DFT results

r2SCAN gives VNbO4 in No. 65 (+2.25% uniaxial deformation along [001]) a density of states within about 0.2 eV of the Fermi level of 0.225 states/eV per atom, a spin polarisation near the Fermi level of 92.16 %, a largest spin moment on one atom of 1.795 μB, an energy relative to the unstrained cell of 0.008 meV/atom and a uniaxial stress, positive in tension of 0.552 GPa.

HSEsol predicts that VTl2CS in No. 187 has a theoretical band gap of 0.0 eV.

GFN1-xTB (tight binding) predicts that TiS2 in No. 164 ((0001)-plane biaxial strain: -1.2%) (remark: doubtful: it relaxed to a cell whose proportions differ from the given one's by over 8%; without LO-TO splitting) has a top optical phonon of 316 cm-1.

r2SCAN predicts that CoNiGeSi in Pmc21 (+3% uniaxial strain along [100]) has a density of states within about 0.2 eV of the Fermi level of 0.269 states/eV per atom.

r2SCAN predicts that RuHfN2 in No. 187 has a density of states within about 0.2 eV of the Fermi level of 0.591 states/eV per atom and a mean Fermi velocity of 3.070 10⁵ m/s.

PBE predicts that Hf2ZrTiO8 in Pmm2 (-2% biaxial strain in the (001) plane) has a mean electron mass of 1.44 m_e.

PBEsol predicts that PbRuBa2O6 in No. 123 (+1.2% uniaxial deformation along [100]) has a volume of 15 Å³/atom.

PBE predicts that Sn2GeSi3N8 in No. 5 ((001)-plane biaxial strain: +1.6%) (remark: doubtful) has a hole mass (harmonic mean over directions) of 1.918 m_e.

PET-OMat-S (machine-learned potential) predicts that PdRh2Fe in No. 99 has a volume of 14 Å³/atom.

HSE06@PBE predicts that SiGe5N8 in Pm (-0.75% biaxial strain in the (001) plane) has a theoretical band gap of 4.1 eV.

WC predicts that MnCo2Fe3 in No. 164 has a density of states within about 0.2 eV of the Fermi level of 1.001 states/eV per atom, a spin polarisation near the Fermi level of 25.71 % and a largest spin moment on one atom of 2.599 μB.

PBEsol predicts that CuRh2N2Cl2 in R3m (+1.5% biaxial strain in the (11-20) plane) has a volume of 14 Å³/atom.

PET-OMat-S (machine-learned potential) predicts that TiHfN2 in No. 123 ((001)-plane biaxial strain: +1.5%) (remark: without LO-TO splitting) has a top optical phonon of 543 cm-1.

PBE gives Cu3NbSe2S2 in Cmm2 (+1% biaxial strain in the (001) plane) a volume of 23 Å³/atom.

PBEsol gives cubic ReO3 a density of states within about 0.2 eV of the Fermi level of 0.222 states/eV per atom, a mean Fermi velocity of 8.624 10⁵ m/s, a shear modulus (Hill average) of 129.7 GPa, a Young's modulus (Hill average) of 333.4 GPa, an elastic constant C11 of 658.2 GPa and an elastic constant C12 of 58.91 GPa. Experiment gives it a shear modulus of 125.76 GPa (cubic, 293 K, Hill average from single-crystal elastic constants, resonance), a C11 of 570 GPa (ReO3 type, single crystal, 303 K, free vibration resonance) and a C12 of 7 GPa (ReO3 type, single crystal, 303 K, free vibration resonance).

PBE predicts that Al2GaBP4 in No. 8 has a density of 2.936 g/cm³, a mean distance to the nearest neighbour of 2.205 Å, a lattice constant a of 25.04 Å, a lattice constant b of 3.632 Å, a lattice constant c of 6.443 Å and a β of the conventional cell of 93.93 °.

PET-OMat-S (machine-learned potential) predicts that WTaTe4 in P-3m1 (remark: doubtful: it includes the strain energy of another functional's geometry) has an energy of formation of -0.2 eV/atom.

GFN1-xTB (tight binding) predicts that Ge2Si in No. 44 (pressure: 8 GPa) (remark: without LO-TO splitting) has a top optical phonon of 382 cm-1.

PBE+rVV10L predicts that Hf2CSi in R-3m (at 2 GPa) has a volume of 15 Å³/atom.

LDA gives MoNbS4 in No. 187 (-0.5% uniaxial deformation along [1-100]) a volume of 18 Å³/atom.

r2SCAN predicts that Al6Ta3Hf3C10 in No. 164 has a density of states within about 0.4 eV of the Fermi level of 0.172 states/eV per atom.

PBE predicts that wurtzite LiBr has a volume of 26 Å³/atom. In the lab, LiBr (Fm-3m) shows a volume of 20.81 Å³/atom (diffraction).

PBE predicts that PtNiAl3 in P3m1 has a volume of 15 Å³/atom.

HSE06 predicts that TiHfSrBaO6 in No. 131 has a theoretical band gap of 3.7 eV.